Calculated properties

pyrochlore Y2Mn2O7 by PBE+U => net moment 0.55 μB per atom [measured: saturation moment per atom = 0.4818 μB (powder, 5 K, magnetization versus field)]
As2 Cr2 I2 V1 [C2/m, no. 12], -2% biaxial strain in the (001) plane by DFT-PBEsol (remark: doubtful: the run may have ended in a false, metastable or unconverged electronic or spin state) => net moment 1.05 μB per atom
F10 Mn1 V1 Zn2 [P21/c, no. 14] by DFT (r2SCAN) => net moment 0.43 μB per atom
Fe3Co2Ni [P4/mmm] by DFT-PBE => net moment 2.08 μB per atom
Fe6 Mg4 O13 [Fmm2, no. 42] by DFT (r2SCAN) => net moment 0.00 μB per atom
1T-VTe2 [P-3m1, no. 164] by LDA (VWN) => net moment 0.00 μB per atom
calcite-type VBO3 [R-3c], -2.4% biaxial strain in the (0001) plane by DFT-PBE => net moment 0.40 μB per atom [measured: unstrained VBO3 (R-3c): saturation moment per atom = 0.362 μB (single crystal, static magnetisation)]
Cl2 Cu1, two-dimensional structure, -1.5% uniaxial strain in its plane, at right angles to a shortest lattice vector by PBEsol+U (remark: doubtful: it relaxed to a cell whose proportions differ from the given one's by over 8%) => net moment 0.33 μB per atom
Cu1 Nd2 O4 [I4/mmm, no. 139], -0.75% uniaxial strain along [001] by DFT (LDA) => net moment 0.79 μB per atom
As1 O6 Sr2 V1 [P4/mmm, no. 123] by DFT-PBEsol => net moment 0.09 μB per atom
Co2Ge [Pnma] by DFT-PBEsol => net moment 0.43 μB per atom
Fe3 Te3 Tl1 [P63/m, no. 176] by DFT (r2SCAN) => net moment 0.99 μB per atom